{"compound": "beta-tellurium trioxide", "system": "uniaxial [0001] strain of -0.8%", "method": "r2SCAN", "atomic volume [Å3/atom]": 11.5, "measured": "unstrained TeO3 (R-3c): volume = 11.35 Å³/atom (diffraction)"}
{"compound": "MoCuAl", "space_group": "Imma", "method": "EAM (force field)", "atomic volume [Å3/atom]": 14.9}
{"compound": "Na2LaScTe4", "space_group": "P2/m", "method": "PBEsol", "atomic volume [Å3/atom]": 30.9}
{"compound": "La6MoSe12 (lanthanum molybdenum selenide)", "space_group": "R-3", "method": "HSE06", "atomic volume [Å3/atom]": 29.8}
{"compound": "Pt4Ni intermetallic", "space_group": "C2/m", "method": "HSE06", "remark": "doubtful: the cell isn't fully relaxed", "atomic volume [Å3/atom]": 14.6}
{"compound": "Be4IrIn intermetallic", "space_group": "F-43m", "method": "r2SCAN", "atomic volume [Å3/atom]": 10.7}
{"compound": "Si2CGe", "space_group": "I-42d", "method": "r2SCAN", "atomic volume [Å3/atom]": 14.9}
{"compound": "InAl7N5AsP2", "space_group": "Pm", "system": "+2% uniaxial strain along [010]", "method": "PET-OMAD-S (machine-learned potential)", "atomic volume [Å3/atom]": 14.6}
{"compound": "HfS2 (hafnium disulphide)", "space_group": "Fd-3m", "method": "PET-OMAD-S (machine-learned potential)", "atomic volume [Å3/atom]": 22.1}
{"compound": "Y3AgAl3Ge2", "space_group": "P-62m", "method": "optB88-vdW", "atomic volume [Å3/atom]": 20.6}
{"compound": "Ca3NSb", "space_group": "P63/mmc", "method": "r²SCAN+D4+SOC", "atomic volume [Å3/atom]": 23.8, "measured": "Ca3NSb (Pm-3m): volume = 22.87 Å³/atom (diffraction)"}
{"compound": "TaCr7", "space_group": "I4/mmm", "method": "PET-OMat-S (machine-learned potential)", "atomic volume [Å3/atom]": 12.4}
{"compound": "CuAu-ordered Ga0.5Al0.5As", "system": "under 2 GPa pressure", "method": "HSE06", "atomic volume [Å3/atom]": 22.3}
{"compound": "PbTe2 (lead telluride)", "space_group": "I4/mcm", "method": "MACE-MPA-0 (machine-learned potential)", "atomic volume [Å3/atom]": 34.5}
{"compound": "ordered Ba2SiSe0.5S3.5", "space_group": "P1", "method": "PET-OMat-S (machine-learned potential)", "atomic volume [Å3/atom]": 28.6}
{"compound": "SiSe2 (silicon diselenide)", "space_group": "P6322", "method": "PBEsol", "atomic volume [Å3/atom]": 33.4, "measured": "SiSe2 (Ibam): volume = 28.25 Å³/atom (diffraction)"}
{"compound": "CsAcS2 (cesium actinium sulfide)", "space_group": "R-3m", "method": "PBEsol", "atomic volume [Å3/atom]": 33.8}
{"compound": "Ba3SnS4", "space_group": "Pmm2", "system": "at 4 GPa", "method": "HSE12s+SOC", "atomic volume [Å3/atom]": 27.7}
{"compound": "CdGdPtGe2", "space_group": "F222", "method": "r2SCAN", "atomic volume [Å3/atom]": 19.6}
{"compound": "InB3P4", "space_group": "R3m", "system": "under 10 GPa pressure", "method": "GFN1-xTB (tight binding)", "atomic volume [Å3/atom]": 13.6}
{"compound": "LaOs2Si2 (lanthanum osmium silicide)", "space_group": "I4/mmm", "method": "BEEF-vdW", "atomic volume [Å3/atom]": 18.0}
{"compound": "Mg3Te2S", "space_group": "Cc", "system": "at 1 GPa", "method": "r2SCAN", "atomic volume [Å3/atom]": 28.9}
{"compound": "Nb5Mo", "space_group": "Cmmm", "method": "PBEsol", "atomic volume [Å3/atom]": 17.1}
{"compound": "ordered Mg0.25Cd0.5Hg0.25Te", "space_group": "Pm", "system": "under 2 GPa pressure", "method": "PET-OMat-S (machine-learned potential)", "atomic volume [Å3/atom]": 34.2}
{"compound": "Ba2ScSbO6", "space_group": "Fm-3m", "method": "optB88-vdW", "atomic volume [Å3/atom]": 14.4}
{"compound": "SrAlSi (strontium aluminum silicide)", "space_group": "I41md", "method": "PBEsol", "atomic volume [Å3/atom]": 23.6}
{"compound": "Ga3As2Sb", "space_group": "P3m1", "method": "r2SCAN", "remark": "doubtful: two programs disagree under PBEsol", "atomic volume [Å3/atom]": 24.8}
{"compound": "Ti3TaAl4 intermetallic", "space_group": "C2", "method": "r2SCAN", "atomic volume [Å3/atom]": 16.3}
{"compound": "zinc-blende ZnS", "space_group": "F-43m", "system": "-2% biaxial strain in the (111) plane", "method": "Stillinger-Weber (force field)", "atomic volume [Å3/atom]": 19.4, "measured": "unstrained ZnS (F-43m): volume = 19.09 Å³/atom (diffraction)"}
{"compound": "Sc4S (scandium sulfide)", "space_group": "R-3m", "method": "LDA", "atomic volume [Å3/atom]": 21.0}
{"compound": "CrAsSiO", "space_group": "P4/nmm", "method": "HSE06", "atomic volume [Å3/atom]": 19.3}
{"compound": "CdZn3SiO6", "space_group": "R3m", "method": "vdW-DF2", "atomic volume [Å3/atom]": 12.5}